DFT results

Q: What does r2SCAN give for HfTi2Ga4 (#139)?
A: The enthalpy of formation is -0.53 eV/atom.

Q: What does r2SCAN+rVV10 give for Sr2ZnO2Cl2 (#139)?
A: The theoretical density is 4.60 g/cc, the energy above the lowest-energy combination of other phases is -1 meV/atom and the cohesive energy of the solid is 4.62 eV/atom.

Task: estimate the r2SCAN, averaged at 300 K result for GeCl2 (#60).
Answer: ⟨mh*⟩ 0.90 m₀

Task: estimate the r2SCAN result for PbTeO4 (#15).
Answer: effective mass of electrons 1.18 m₀

Q: What does vdW-DF-cx give for TiSi3S8 (#81)?
A: The total magnetic moment per atom is 0.00 Bohr magnetons per atom.

Task: estimate the r2SCAN result for Hf3GeO8 (#3).
Answer: static dielectric constant ε0 21.9

Q: What does r2SCAN give for KAuSe (Pmma)?
A: The calculated direct band gap is 1.42 eV.

Q: What does a switching path (energies and Berry phases in r2SCAN) give for WO3 (Amm2)?
A: The intrinsic coercive field is 7.5 MV/cm.

Task: estimate the r2SCAN+rVV10 result for Hg2Cd (#139).
Answer: atomic volume 22.8 Å³ per atom

Q: What does r2SCAN's bands with HSE06's correction to the gap (with spin-orbit coupling) give for Ca3TeBr4 (#164) (temperature: 300, carriers: holes, doping: 19)?
A: The calculated band gap in the presence of spin-orbit coupling is 3.16 eV.

Q: What does r2SCAN+rVV10 give for KSn2I5 (#140)?
A: The total magnetic moment per atom is 0.00 Bohr magnetons per atom.

Task: estimate the HSE06 result for SI2 (#102).
Answer: calculated bandgap energy 0.86 eV

Task: estimate the r2SCAN+rVV10 result for KPb2SbTe4 (#12).
Answer: theoretical density 6.47 g/cc, energy above the lowest-energy combination of other phases 11 meV/atom and cohesive energy of the solid 3.03 eV/atom

Task: estimate the r2SCAN result for Zr2Pd2InSb (#122).
Answer: effective mass of electrons 0.62 m₀

Task: estimate the r2SCAN result for Na3Sc(BO3)2 (P312).
Answer: atomic volume 11.7 Å³ per atom
In experiments on Na3Sc(BO3)2 (P21/c), the volume is 11.13 Å³/atom (153 K, diffraction).

Task: estimate the r2SCAN+rVV10 result for ordered InI0.5Br0.5 (#123).
Answer: theoretical density 5.49 g/cc, energy above the lowest-energy combination of other phases 57 meV/atom and cohesive energy of the solid 2.63 eV/atom